First-principles data

crystal & space group & system & functional & remark & result & experimental value \\
\hline
wurtzite CdO & - & - & PBE & - & average volume per atom 17 Å³ per atom & CdO (Fm-3m): volume 12.95 Å³/atom (diffraction) \\
cubic K2PbIF6 & Fm-3m & - & PET-MAD-S 1.6 (machine-learned potential) & without LO-TO splitting & highest optical phonon frequency at Γ 478 cm-1 & - \\
rock-salt BaS & Fm-3m & on the lattice of BaSe & PBEsol & - & static dielectric constant 19 & unstrained BaS (Fm-3m): static permittivity 11.3 \\
ZrOS & P-4m2 & at 10 GPa & PBEsol & - & average volume per atom 15 Å³ per atom & ZrOS (P213) at ambient pressure: volume 15.40 Å³/atom (diffraction) \\
ScSbSe2Te & - & sheet & PBEsol & - & calculated Eg 0.6 eV & - \\
monoclinic NiTi2S2Se2 & Cm & under uniaxial strain of -3% in the [100] direction & GFN1-xTB (tight binding) & doubtful: it relaxed to a cell whose proportions differ from the given one's by over 8% & DOS within ~0.2 eV of EF 1.730 states/eV per atom; strain energy Es 2.355 meV per atom; applied uniaxial stress (σ > 0 for tension) -1.807 GPa & - \\
orthorhombic Si2GeO6 & C222 & under biaxial strain of +2% in the (001) plane & rigid-ion Morse (force field) & - & average volume per atom 15 Å³ per atom & - \\
orthorhombic LuYNi2In & Amm2 & +3% (100) biaxial strain, out-of-plane dimension fixed & PBEsol & - & mean distance to the closest neighbouring atom 2.651 angstrom; shortest center-to-vertex distance in the Lu coordination polyhedron 2.777 angstrom; d_max from Lu to its first coordination shell 2.853 angstrom & - \\
monoclinic ordered PtS1.25Se0.75 & Cm & - & PBEsol & - & ρ_calc 7.542 g/cm³; mean distance to the closest neighbouring atom 2.402 angstrom; a 12.20 angstrom; cell length b 7.308 angstrom; cell length c 7.037 angstrom; angle between the a and c axes of the conventional cell 124.2 ° & - \\
tetragonal SiWO5 & I4mm & fixed GeWO5 cell & r2SCAN & - & mean distance to the closest neighbouring atom 1.771 angstrom; ⟨d⟩ from the Si site to its 5 NNs 1.765 angstrom & - \\
orthorhombic MgHgSeTe & Pmm2 & fixed MgMnSeTe cell & PBEsol & - & hole effective mass (harmonic mean over directions) 0.165 m_e & - \\
orthorhombic Mn2Co2N & Cmmm & strained +1.5% in shear between [010] and [100] & PBE & doubtful: the cell may not be fully relaxed & DOS within ~0.2 eV of EF 0.695 states/eV per atom; spin polarization near the Fermi level 33.91 % & - \\
tetragonal LiInO2 & I4_1/amd & - & TPSS & - & average volume per atom 11 Å³ per atom & - \\
rhombohedral ScGaO3 & R32 & - & r2SCAN & doubtful & hole effective mass (harmonic mean over directions) 1.447 m_e & - \\
tetragonal Y3InN4 & I4/mmm & - & MACE-MPA-0 (machine-learned potential) & - & average volume per atom 14 Å³ per atom & - \\
trigonal MgSiN2 & P3m1 & - & LDA & - & K0 161 GPa & MgSiN2 (Pna21): bulk modulus 184 GPa (powder) \\
ScLi2 & I4/mmm & - & WC & - & DOS within ~0.2 eV of EF 0.928 states/eV per atom; Fermi velocity averaged over the Fermi surface 2.644 10⁵ m/s & - \\
Zn3S2Te & I-4m2 & -3% biaxial strain in the (001) plane & PBE & - & wavenumber of the lowest-lying optical phonon at the Brillouin zone centre (negative if imaginary) 57.46 cm-1 & - \\
monoclinic YSc2In3N6 & Cm & - & PET-OMat-S+D3(BJ) (machine-learned potential) & without LO-TO splitting & highest optical phonon frequency at Γ 597 cm-1 & - \\
monoclinic Zn2GaIn3O8 & Cm & - & SevenNet-l3i5 (machine-learned potential) & - & formation enthalpy -1.6 eV/atom & - \\
Ba3Sn2O7 & I4/mmm & - & PBEsol & doubtful & hole effective mass (harmonic mean over directions) 1.317 m_e & - \\
orthorhombic TaNbSe5 & Pmn2_1 & - & LAK & doubtful: it includes the strain energy of another functional's geometry & formation enthalpy -0.6 eV/atom & - \\
trigonal ordered Ga0.5In0.5Sb & P3m1 & - & PBE & - & average volume per atom 33 Å³ per atom & - \\
demicheleite-(Br) (BiSBr) & Pnma & -4.5% biaxial strain in the (100) plane & HSE06@PBE & - & calculated smallest direct gap 2.700 eV & BiSBr (Pnma): smallest direct gap 2.03 eV (film, photothermal deflection spectroscopy) \\
orthorhombic ordered AlAs0.75Sb0.25 & Pmm2 & under biaxial strain of -2.4% in the (100) plane & LDA & without LO-TO splitting & highest optical phonon frequency at Γ 389 cm-1 & - \\
cubic perovskite BaSnO3 & - & +3% (111) biaxial strain, out-of-plane dimension fixed & r2SCAN & - & average in-plane stress (tensile positive) 9.883 GPa & - \\
orthorhombic PbZrO3 & Amm2 & under biaxial strain of -1% in the (010) plane & PBEsol & - & strain energy Es 2.240 meV per atom; average in-plane stress (tensile positive) -2.248 GPa & - \\
tetragonal Ga6P5As & P-4m2 & under uniaxial strain of -1% in the [100] direction & HSE06@PBE & - & calculated Eg 2.0 eV & - \\
orthorhombic RuIrPtNi & Pmmm & - & PBEsol & - & formation enthalpy 0.1 eV/atom & - \\
hexagonal VB2 & P6/mmm & fixed TiB2 cell & revPBE & - & calculated Eg 0.0 eV & unstrained VB2 (P6/mmm): band gap 0 eV (a metal, no gap) \\
hexagonal WMo3Se4Te4 & P-6m2 & under biaxial strain of -1% in the (0001) plane & rev-vdW-DF2 & - & average volume per atom 22 Å³ per atom & - \\
trigonal Ga2Al3BP6 & P3m1 & - & PBE & - & ρ_calc 2.978 g/cm³; mean distance to the closest neighbouring atom 2.279 angstrom; a 3.777 angstrom; cell length c 18.82 angstrom; mean distance between the P site and its first-shell neighbors 2.325 angstrom & - \\